Volume: calculated and measured

Cu2TiTe3 (C2/m)
- calculated, DFT (PBEsol): 22.39 Å³/atom
- calculated, r2SCAN meta-GGA: 23.72 Å³/atom
- calculated, DFT (PBE): 23.95 Å³/atom
- expt.: 22.98 Å³/atom (diffraction)
- expt.: 23.34 Å³/atom (diffraction)

orthoferrite EuFeO3
- calculated, r2SCAN+U: 11.62 Å³/atom
- expt.: 11.57 Å³/atom (diffraction)

NaCaAlF6·H2O (P21/c)
- calculated, r2SCAN meta-GGA: 10.18 Å³/atom
- expt.: 10.29 Å³/atom (diffraction)

KAuO2 (Pmmm)
- calculated, DFT (PBE): 16.97 Å³/atom
- calculated, r2SCAN meta-GGA: 15.87 Å³/atom
- calculated, HSE06 hybrid DFT: 16.3 Å³/atom
- expt.: 15.75 Å³/atom (diffraction)

Na6Cu9(PO4)8 (P-1)
- calculated, r2SCAN+U: 11.38 Å³/atom
- calculated, r2SCAN meta-GGA: 11.4 Å³/atom
- expt.: 11.40 Å³/atom (diffraction)

SrMn3(P2O7)2 (P21/c)
- calculated, r2SCAN+U: 12.27 Å³/atom
- expt.: 12.17 Å³/atom (293 K, diffraction)

K2NaAlF6 (Fm-3m)
- calculated, r2SCAN meta-GGA: 13.21 Å³/atom
- calculated, PBE0: 13.6 Å³/atom
- calculated, DFT (PBE): 14.07 Å³/atom
- expt.: 13.36 Å³/atom (diffraction)

FeSO4·2H2O (Pccn)
- calculated, r2SCAN+U: 9.28 Å³/atom
- expt.: 9.17 Å³/atom (293 K, diffraction)